{"compound": "SiGe", "space_group": "P3m1", "system": "at 1 GPa", "method": "HSE06 hybrid DFT", "computed minimum vertical band gap [eV]": 1.161}
{"compound": "Cs2AuGaI6", "space_group": "P4/mmm, tetragonal", "method": "MACE-MPA-0 (machine-learned potential)", "K_0 [GPa]": 17}
{"compound": "As4Se3S3", "system": "sheet, +1% uniaxial strain along a shortest lattice vector", "method": "PBE0@PBE", "computed band gap [eV]": 3.19}
{"compound": "GaInO3", "space_group": "Cm", "method": "MACE-MPA-0+D3(BJ) (machine-learned potential)", "volume per atom [Å³ per atom]": 12.2, "measured": "GaInO3 (P63/mmc): volume = 11.42 Å³/atom (diffraction)"}
{"compound": "β-NaFeO2-type LiInSe2", "system": "-3% biaxial strain in the (010) plane, other dimensions held", "method": "DFT (PBEsol)", "m_e* [m0]": 0.21}
{"compound": "NiGeC", "space_group": "F-43m, cubic", "method": "MACE-MPA-0 (machine-learned potential)", "remark": "without LO-TO splitting", "highest optical phonon frequency at Γ [cm^-1]": 246}
{"compound": "TlTi5Se8", "space_group": "C2/m", "system": "at 2 GPa", "method": "DFT (PBE)", "electronic DOS in a window of about ±0.4 eV centered on the Fermi energy [states/eV per atom]": 0.687}
{"compound": "Ag2AlGaTe4", "space_group": "I-4, tetragonal", "method": "MS2", "volume per atom [Å³ per atom]": 29.8}
{"compound": "Ta4MnP", "space_group": "P4/mcc, tetragonal", "method": "DFT (PBE)", "magnetic moment [μ_B/atom]": 0.00}
{"compound": "HfNb2TiO8", "space_group": "Cmm2", "system": "-3% uniaxial strain along [001]", "method": "DFT-LDA", "remark": "doubtful", "electronic DOS in a window of about ±0.4 eV centered on the Fermi energy [states/eV per atom]": 0.490}
{"compound": "ordered Cd0.375Zn0.625O", "space_group": "Amm2, orthorhombic", "method": "DFT-LDA", "volume per atom [Å³ per atom]": 12.8}
{"compound": "HfZr3WC5", "space_group": "R3m, rhombohedral", "system": "-3% uniaxial strain along [11-20]", "method": "PET-OMAD-S (machine-learned potential)", "E_strain [meV/atom]": 13.81, "axial stress under uniaxial loading (tensile positive) [GPa]": -12.53}
{"compound": "CdSnBr6", "system": "sheet", "method": "LDA (VWN)", "computed minimum vertical band gap [eV]": 1.894}
{"compound": "Al6N2As3Sb", "space_group": "P3m1, trigonal", "method": "PBE0", "computed band gap [eV]": 0.00}
{"compound": "wurtzite InP", "space_group": "P63mc, hexagonal", "method": "DFT (PBE)", "volume per atom [Å³ per atom]": 26.4, "measured": "InP (F-43m): volume = 25.41 Å³/atom (diffraction)"}
{"compound": "Ti4C2Ge", "space_group": "R3m, rhombohedral", "method": "rev-vdW-DF2", "remark": "doubtful", "electronic DOS in a window of about ±0.2 eV centered on the Fermi energy [states/eV per atom]": 0.610}